Calculated properties

| compound | space group | case | functional | remark | result | lab value |
|---|---|---|---|---|---|---|
| ZrGe2Si3N8 | C2/m | - | DFT (LDA) | doubtful: it includes the strain energy of another functional's geometry | energy of mixing from Ge3Si3N8 and Zr3Si3N8 in the R-3m structure 71.17 meV/atom | - |
| CoCu₂ | C2/m | (100) slab, 6.1 Å thick layer | DFT-PBE | - | work function 4.9 eV | - |
| In2GaAl2Sb5 | Cm | Sn substituting for In, 1 in 6 | DFT-r2SCAN | - | lattice constant a 7.741 Å; lattice constant b 22.49 Å; lattice constant c 4.472 Å; mean distance from the doped site to its 4 nearest neighbours 2.870 Å; change in volume per atom 1.092 % | - |
| ScAlN₂ | C2 | - | DFT-PBE | - | density 4.123 g/cm³; mean distance to the nearest neighbour 2.082 Å; lattice constant a 5.314 Å; lattice constant b 9.119 Å; lattice constant c 5.311 Å; β of the conventional cell 110.2 ° | - |
| Li₃TlTe₃ | Pm3̄m | - | DFT-PBEsol | - | volume 30 Å³ per atom | - |
| Pb₆SSe₂Te₃ | C2/m | (010) slab, 13.2 Å thick layer | DFT-PBE | doubtful: it includes the strain energy of another functional's geometry | surface energy 0.3 J/m² | - |
| ZnGaAlO₄ | Imma | Li_Zn center, 1 in every 4 substituted | DFT-PBEsol | - | net spin moment of the cell 0.981 μB; largest spin moment on one atom 0.102 μB | - |
| lonsdaleite Si | - | (0001) slab, H-capped slab of thickness 15.9 Å | DFT-PBEsol | - | calculated smallest direct gap 1.195 eV | bulk Si (phase not stated): smallest direct gap 3.4 eV (4.2 K, at the Γ point) |
| epsilon-Ti₂N | - | - | DFT-PBEsol | - | volume 12 Å³ per atom | volume 12.37 Å³/atom (diffraction) |
| anatase-type IrO₂ | - | (001) slab, 9.6 Å thick layer | MACE-MPA-0 (machine-learned potential) | - | surface energy 1.4 J/m² | - |
| Zr₃TiO₈ | I4̄2m | neutral Hᵢ center, supercell size: 24 atoms | DFT-PBE | - | net spin moment of the cell 1 μB; largest spin moment on one atom 0.520 μB | - |
| TiRuTe | F-43m | (110) surface, 4.3 Å film | WC | - | ionization energy 4.0 eV | - |
| Nb₄Co₄Sn₃Pb | P4̄3m | As_Sn center, 1 in every 6 substituted | DFT-PBEsol | - | lattice constant a 5.883 Å; mean distance from the doped site to its 4 nearest neighbours 2.443 Å; change in volume per atom -1.507 % | - |
| Y3Sc3FeP2 | Amm2 | - | LAK | - | volume 22 Å³ per atom | - |
| BiIn₂SbTe₆ | - | neutral V_In center (site 2 of 2) in a sheet, supercell size: 20 atoms | DFT-HSE06 | - | calculated widest gap near the Fermi level 0.534 eV; calculated gap between filled and empty levels 0.000 eV | - |
| Al₇Te₁₀ | R32 | neutral V_Al center (site 1 of 3), Te-rich environment, 34 atoms per supercell | PET-MAD-S 1.6 (machine-learned potential) | - | formation energy 0.8 eV | - |